1. SnSSe, sheet, on the lattice of TiSSe: DFT (PBEsol) nearest-neighbor distance averaged over all atoms 2.544 Å, z_max − z_min of the atomic positions 3.274 Å, ⟨d⟩ from the Sn site to its 6 NNs 2.561 Å
2. M-type lutetium tantalate (space group C2/c, no. 15): SevenNet-0 (machine-learned potential) volume 12 Å^3/atom; vs measured: LuTaO4 (P2/c): volume 11.92 Å³/atom (diffraction)
3. orthorhombic magnesium tin nitride (space group Ima2, no. 46): optB88-vdW (remark: doubtful: so small a gap may close between the k-points) calculated bandgap energy 0.0 eV; vs measured: MgSnN2 (alloy, Fm-3m): band gap 2.3 eV
4. orthorhombic NaSi2N3 (space group Cmc2_1, no. 36), uniaxially strained by -0.8% along [010]: DFT (PBEsol) volume 11 Å^3/atom; vs measured: unstrained NaSi2N3 (Cmc21): volume 10.59 Å³/atom (293 K, diffraction)